Task: estimate the hybrid DFT (HSE06) result for LaNbO4 (space group F-43m) (remark: without LO-TO splitting).
Answer: highest Γ-point phonon frequency 952 1/cm
As measured, LaNbO4 (C2/c) has a highest zone-centre phonon of 803 cm⁻¹ (at room temperature, by Raman spectroscopy, on a polycrystal).

Q: What does hybrid DFT (HSE06) give for cubic Ni2In (space group No. 227) (remark: without LO-TO splitting)?
A: The highest Γ-point phonon frequency is 327 1/cm.